Simulation summary

At the DFT-r2SCAN level, a Cd-on-Bi substitution (8-fold site) in hexagonal Bi$_{5}$La$_{3}$Mg (P6$_{3}$/mcm) (1/20 substitution) shows a cell parameter a of 9.843 Å, a cell parameter along the c axis of 6.598 Å, a mean dopant-site bond length (CN = 8) of 3.537 Å and a ΔV/V (per-atom volumes) of -0.116 %.

According to DFT-PBEsol, Sc2N (P63mc) has a computed band gap E$_{g}$ of 0.0 eV.

At the DFT-PBEsol level, the (110) surface of YHfIr2 (P4/mmm) (6.8 Å film) shows an average DOS within approximately ±0.2 eV of the Fermi level of 0.546 states/eV per atom.

At the r²SCAN+SOC level, the (10$\bar{1}$0) trigonal Pd$_{2}$IrTe$_{6}$ surface (P$\bar{3}$1m) (slab thickness = 6.2 Å) (remark: doubtful: it includes the strain energy of another functional's geometry) shows an E$_{surf}$ of 0.6 J m-2.

At the DFT-r2SCAN level, an As-on-In substitution in Cu3Au-type InPt$_{3}$ (1/8 substitution) shows a substitution energy of 1.6 eV.

At the DFT-r2SCAN level, monoclinic In$_{2}$Cu$_{2}$SeS$_{3}$ (C2) (remark: doubtful: the gap is so narrow that the bands may be inverted) shows a harmonic mean of the directional hole effective masses of 0.249 m₀.

According to DFT-r2SCAN, the (11$\bar{2}$0) rhombohedral AuPd$_{2}$Si$_{4}$ surface (R$\bar{3}$m) (slab thickness = 9.7 Å) has a mean nearest-neighbour (NN) spacing of 2.416 Å, a film thickness (nucleus to nucleus) of 7.688 Å and a smallest interatomic separation of 2.325 Å.

According to DFT-HSE06, MgZn6O7 (Cm) has a computed largest gap near E$_{F}$ of 2.691 eV and a computed energy separation between the highest filled and lowest empty states of 2.691 eV.

According to DFT-PBEsol, the (100) face of orthorhombic BaDy2NiO5 (Immm) (5.6 Å film) (remark: doubtful: the cells may be in different spin or electronic states, so their differences needn't come from the stated change) has an average DOS within approximately ±0.2 eV of the Fermi level of 1.419 states/eV per atom and an electron spin polarization in an energy window around E$_{F}$ of -97.40 %.

According to DFT-HSE06, a neutral vacant Hf site in monoclinic HfSc$_{2}$MgN$_{4}$ (P2/m) (32-atom cell, μ$_{i}$ = μ$_{i}$(pure element)) (remark: doubtful: it includes the strain energy of another functional's geometry) has a defect formation enthalpy ΔH$_{f}$ of 13.4 eV.

At the DFT (LDA) level, a neutral Cd vacancy (site 3 of 3) in Cd3Ga2GeO8 (Cm) (28-atom cell) shows a computed energy separation between the highest filled and lowest empty states of 0.000 eV.

At the DFT-r2SCAN level, tetragonal SnGeS$_{4}$ (I$\bar{4}$) shows an average volume per atom of 26 Å³ per atom.

According to RS-DDH, a S-on-Te substitution (site 3 of 3) in rhombohedral MgTe (R3m) (1/12 substitution) has a computed largest gap near E$_{F}$ of 3.436 eV and a computed energy separation between the highest filled and lowest empty states of 3.436 eV. As measured, undoped MgTe (F-43m) has a band gap of 3.67 eV (2 K).

According to DFT-r2SCAN, a P-on-S substitution (site 1 of 3) in monoclinic Zn$_{5}$MgS$_{3}$Se$_{3}$ (Pm) (1/6 substitution) has a cell parameter a of 6.753 Å, a unit cell dimension b of 3.946 Å, a cell parameter along the c axis of 9.768 Å, a mean dopant-site bond length (CN = 4) of 2.369 Å and a ΔV/V (per-atom volumes) of 0.270 %.

According to DFT-HSE06, trigonal Zn$_{8}$ScMg$_{3}$ (P3m1) has an average DOS within approximately ±0.4 eV of the Fermi level of 0.285 states/eV per atom.

According to DFT (LDA), a neutral Au vacancy (site 3 of 3) in TaAu5 (P4/mmm) (24-atom cell) has an average DOS within approximately ±0.4 eV of the Fermi level of 0.504 states/eV per atom.

At the rev-vdW-DF2 level, monoclinic W$_{2}$Se$_{3}$Te (Pm) shows an average DOS within approximately ±0.2 eV of the Fermi level of 0.181 states/eV per atom.

At the DFT-PBEsol level, the (010) orthorhombic Sn$_{4}$Co surface (Ccce) (slab thickness = 5.7 Å) shows an E$_{surf}$ of 0.6 J m-2.

According to DFT-PBEsol, the (010) triclinic ScSeS surface (P$\bar{1}$) (slab thickness = 9.6 Å) has an electron affinity (EA) of 4.2 eV.

According to DFT-HSE06, a neutral Ti-on-Ca antisite in Ca2TiO4 (Fddd) (28-atom cell) has a mean outward displacement of first-shell atoms from the defect site of -0.103 Å and a maximum host-atom displacement of 0.128 Å.

According to DFT-r2SCAN, orthorhombic Ga$_{2}$Ca$_{3}$Ge$_{2}$ (Immm) has a cell parameter a of 4.077 Å, a unit cell dimension b of 4.514 Å and a cell parameter along the c axis of 18.23 Å.

According to r²SCAN+rVV10, tetragonal GaPd$_{14}$Cr (P4/mmm) has an average DOS within approximately ±0.4 eV of the Fermi level of 1.167 states/eV per atom, an electron spin polarization in an energy window around E$_{F}$ of 21.13 % and a maximum site-projected spin moment of 3.360 Bohr magnetons.

At the MACE-MPA-0 (machine-learned potential) level, a neutral Co-on-Pt antisite defect (site 4 of 4) in monoclinic Ni$_{3}$Pt$_{4}$CoSi$_{8}$ (Pm) (32-atom cell, μ$_{i}$ = μ$_{i}$(pure element)) shows a defect formation enthalpy ΔH$_{f}$ of 0.3 eV.

At the DFT-r2SCAN level, Ce substituting for Zr in rock-salt ZrC (Fm-3m) (1 in 16) shows a cell parameter a of 4.743 Å, a mean dopant-site bond length (CN = 6) of 2.429 Å and a ΔV/V (per-atom volumes) of 2.005 %.